First-principles data

4H-SiC (P63mc), neutral C-on-Si antisite (site 1 of 2), 32-atom cell / PBE0 / theoretical largest gap near EF 3.735 eV / theoretical E_gap (HOMO-LUMO) 3.735 eV [experiment: undoped SiC (4H, P63mc): band gap = 3.25 eV (indirect)]
GeTe (germanium telluride), isolated sheet / HSE06 / theoretical largest gap near EF 1.163 eV / theoretical E_gap (HOMO-LUMO) 1.163 eV
AlGaN₂ (P3m1), neutral Al-site vacancy, +0.5% biaxial strain in the (0001) plane, 36-atom supercell / PBEsol / theoretical largest gap near EF 2.103 eV / theoretical E_gap (HOMO-LUMO) 0.164 eV
Nb₂ZrCaO₈ (C2), neutral Nb-site vacancy (site 1 of 2), 24 atoms/cell / vdW-DF / theoretical largest gap near EF 1.973 eV / theoretical E_gap (HOMO-LUMO) 0.000 eV
ScSb₃Se₂Te₄ (Cm), neutral Te-site vacancy (site 3 of 4), 30 atoms/cell / HSE06 / theoretical largest gap near EF 0.527 eV / theoretical E_gap (HOMO-LUMO) 0.527 eV
Ga₂AlP₂As (Imm2) / PBE / theoretical largest gap near EF 1.430 eV / theoretical E_gap (HOMO-LUMO) 1.430 eV
LaYO3 (Cm), N substituting for O (next to 1 La and 2 Y), 11.1% N / HSE06@PBE / theoretical largest gap near EF 2.677 eV / theoretical E_gap (HOMO-LUMO) 1.472 eV / net spin magnetic moment per cell 1 μ_B / maximum atom-resolved spin moment 0.253 μ_B
4H-tin diselenide, In on the Sn site, -3% biaxial strain in the (0001) plane, 1/8 doping / B3LYP / theoretical largest gap near EF 0.358 eV / theoretical E_gap (HOMO-LUMO) 0.000 eV / net spin magnetic moment per cell 1 μ_B / maximum atom-resolved spin moment 0.109 μ_B [experiment: undoped SnSe2 (phase not stated): band gap = 1.0 eV (indirect, bulk)]
ZnSiN₂ (zinc silicon nitride) (R3m) / PBEsol / theoretical largest gap near EF 0.732 eV / theoretical E_gap (HOMO-LUMO) 0.732 eV
zircon-type BNbO₄, neutral O-site vacancy, 36 atoms/cell / LDA / theoretical largest gap near EF 1.844 eV / theoretical E_gap (HOMO-LUMO) 0.144 eV
Al₂Ga₃InN₆ (Cm) / PBEsol+D3(BJ) / theoretical largest gap near EF 1.613 eV / theoretical E_gap (HOMO-LUMO) 1.613 eV
Nb₂SrBa₃O₉ (P-3m1), W on the Nb site, substitution level 1/4 / HSE06 / theoretical largest gap near EF 3.030 eV / theoretical E_gap (HOMO-LUMO) 0.062 eV
rhombohedral boron carbide / mBJ / theoretical largest gap near EF 2.139 eV / theoretical E_gap (HOMO-LUMO) 2.139 eV [experiment: band gap = 2.1 eV (rhombohedral, 298 K, listed as direct)]
AlInO₃ (R32) / PBE0@PBE / theoretical largest gap near EF 4.617 eV / theoretical E_gap (HOMO-LUMO) 4.617 eV
GaTe, neutral Te vacancy in a sheet, 36-atom cell / HSE06 / theoretical largest gap near EF 1.004 eV / theoretical E_gap (HOMO-LUMO) 1.004 eV
LiSrN (P42/mmc), neutral N vacancy, 24-atom cell / PBE / theoretical largest gap near EF 0.469 eV / theoretical E_gap (HOMO-LUMO) 0.000 eV
cubic perovskite barium zirconate / HSE06@PBE / theoretical largest gap near EF 4.987 eV / theoretical E_gap (HOMO-LUMO) 4.987 eV [experiment: band gap = 4.93 eV (powder, diffuse reflectance)]
InAl2N3 (Cm), neutral N vacancy (site 3 of 6), 36-atom cell / HSE06 / theoretical largest gap near EF 2.926 eV / theoretical E_gap (HOMO-LUMO) 0.000 eV
Al₂GaInO₆ (R3) / BLYP / theoretical largest gap near EF 3.231 eV / theoretical E_gap (HOMO-LUMO) 3.231 eV
HfGeZrTiO₈ (C2), neutral Cu interstitial, 24 atoms/cell / PBE0 (remark: doubtful) / theoretical largest gap near EF 2.569 eV
Sn₂RbAsBr₂ (P-6m2), neutral Sn-site vacancy, 24 atoms/cell / HSE06 / theoretical largest gap near EF 0.789 eV / theoretical E_gap (HOMO-LUMO) 0.789 eV
MgZnO2 (Cm), neutral Zn vacancy (site 2 of 3), 36-atom cell / PBE / theoretical largest gap near EF 2.082 eV / theoretical E_gap (HOMO-LUMO) 0.000 eV [experiment: MgZnO2 (alloy, P63mc): band gap = 4.5 eV (film)]
GaIn₂N₃ (P3m1), neutral Ga-site vacancy (site 2 of 2), 36 atoms/cell / rSCAN / theoretical largest gap near EF 0.627 eV / theoretical E_gap (HOMO-LUMO) 0.000 eV
InSc₂N₃ (P-3m1) / r²SCAN / theoretical largest gap near EF 0.894 eV / theoretical E_gap (HOMO-LUMO) 0.894 eV